First-principles data

Crystal & Symmetry & System & observed & Theory & Remark & top zone-centre optical mode [cm-1] \\
\hline
chalcostibite CuSbS$_2$ & - & - & CuSbS2 (chalcostibite, Pnma): highest zone-centre phonon = 335 cm⁻¹ (film, Raman) & PET-OMat-S (machine-learned potential) & without LO-TO splitting & 327 \\
GaBNP & P3m1 & - & - & r²SCAN & without LO-TO splitting & 870 \\
NiTiAl$_2$ & P3m1 & - & - & GGA-PBEsol & without LO-TO splitting & 330 \\
ScAu$_2$Sb & P4/mmm & - & - & PET-OMAD-S (machine-learned potential) & without LO-TO splitting & 223 \\
WNbGeSi$_3$ & P4/mmm & - & - & PET-OMAD-S (machine-learned potential) & without LO-TO splitting & 396 \\
Ge$_3$P$_4$ & P-43m & - & - & r²SCAN & without LO-TO splitting & 373 \\
Ru$_3$Pt$_2$Ni & P4/mmm & +1.5% (100) biaxial strain, out-of-plane dimension fixed & - & GGA-PBEsol & without LO-TO splitting & 230 \\
WO$_2$ & Fm-3m & (001) biaxial strain, ε = +0.5% & - & r²SCAN & without LO-TO splitting & 571 \\